Calculated properties

NaBi(IO3)4 [P21212] was studied in r2SCAN+rVV10, where its V/N equals 14.6 Å3/atom. In the lab, NaBi(IO3)4 (Cc) shows a volume of 15.65 Å³/atom (273 K, diffraction).
Within r2SCAN+rVV10, trigonal Ge3 Pd1 Pt2 Ti3 [P3m1, trigonal] is found to have a V/N of 17.3 Å3/atom.
orthorhombic Ag1 Bi1 I4 [Imma, orthorhombic] was studied in r2SCAN+rVV10, where its V/N equals 38.0 Å3/atom.
trigonal In2 Te1 [P-3m1, trigonal] was studied in r2SCAN+rVV10, where its V/N equals 34.4 Å3/atom.
rhombohedral In1 Mg1 O4 P1 [R-3, rhombohedral] was studied in r2SCAN+rVV10, where its V/N equals 14.5 Å3/atom.
monoclinic O6 Sc1 Sr2 V1 [C2/m, monoclinic] was studied in r2SCAN, where its V/N equals 12.2 Å3/atom.
CsLi2Sb [Pmmn] was studied in r2SCAN, where its V/N equals 32.0 Å3/atom.
orthorhombic As2 Ga1 Li1 Mg1 [Fdd2, orthorhombic] was studied in r2SCAN+rVV10, where its V/N equals 20.9 Å3/atom.
tetragonal C4 Sc3 W1 [I4/mmm, tetragonal] was studied in r2SCAN, where its V/N equals 11.7 Å3/atom.
TlAuO2 [Cmcm] was studied in r2SCAN, where its V/N equals 19.1 Å3/atom.
Within r2SCAN+rVV10, Ba3GeSi2O9 [C2/c] is found to have a V/N of 17.2 Å3/atom.
hexagonal Li1 Rh6 Si4 [P-6m2, hexagonal] was studied in r2SCAN, where its V/N equals 14.0 Å3/atom.
cubic Ni2 Pb1 Sc1 [Fm-3m, cubic] was studied in r2SCAN, where its V/N equals 15.7 Å3/atom.
Within HSE06, Mg2GeO4 [Fd-3m] is found to have a V/N of 10.0 Å3/atom. Measurements on it find a volume of 10.01 Å³/atom (diffraction).
orthorhombic Br1 I1 In2 [Pmmn, orthorhombic] was studied in r2SCAN, where its V/N equals 35.2 Å3/atom.
orthorhombic Ag1 Na1 Se1 [Cmcm, orthorhombic] was studied in HSE06, where its V/N equals 23.8 Å3/atom.